compound, symmetry, system, functional, remark, result, measured
Ru2Ir3Ag, P4/mmm, -, PBEsol, -, single-crystal elastic constant C33 410.9 GPa; single-crystal elastic constant C44 146.3 GPa; Poisson's ratio νH in the Hill approximation 0.270; longitudinal sound speed in the polycrystalline material 5.403 km s⁻¹; isotropic aggregate VS 3.034 km s⁻¹; elastic Debye temperature θD 414.7 K, -
Sn2GeSi5, P-42m, -, SevenNet-0 (machine-learned potential), -, V/N 24 A^3/atom, -
cubic Laves phase TaCr2, -, "biaxial ε∥ = +0.75%, (111) plane", PBEsol, -, V/N 14 A^3/atom, unstrained TaCr2 (P63/mmc): volume = 14.11 Å³/atom (diffraction)
Sr4ZnAu, P4/mmm, -, LDA, -, V/N 35 A^3/atom, -
SrZnGaGe2, I-4m2, -, HSE06, -, density of states within about 0.2 eV of the Fermi energy 0.267 states/eV per atom; GH 22.79 GPa; E_Hill 60.08 GPa; single-crystal elastic constant C11 74.43 GPa; single-crystal elastic constant C12 53.25 GPa; single-crystal elastic constant C13 40.02 GPa, -
Nb2O5, Fdd2, -, r²SCAN, doubtful: it relaxed to a cell whose proportions differ from the given one's by over 8%; without LO-TO splitting, highest optical phonon frequency at Γ 1000 cm-1, "Nb2O5 (H, P2/m): highest zone-centre phonon = 995 cm⁻¹ (298 K)"
Cs2NaFeCl6 double perovskite, Fm-3m, +2.25% shear strain between [001] and [110], PBEsol, -, softest optical mode frequency at q = 0 (negative if unstable) 42.25 cm-1, -
TaNbV3, Cm, -, MS0, -, density of states within about 0.2 eV of the Fermi energy 1.446 states/eV per atom, -
Heusler TiNi2Sn, -, -, OFR2, -, density of states within about 0.2 eV of the Fermi energy 0.640 states/eV per atom; average band velocity magnitude at EF 3.247 10⁵ m/s, -
Sr4BiMoH4, Cmmm, -, PBEsol, -, formation enthalpy -0.1 eV/atom, -
Al6As5Sb, P3m1, "biaxially strained by +3% in the (0001) plane, cell otherwise fixed", r²SCAN, -, E_strain 22.26 meV/atom; average in-plane stress (tensile positive) 4.665 GPa, -
CdZn6S7, R3m, -, PET-OMat-S (machine-learned potential), -, formation enthalpy -0.8 eV/atom, -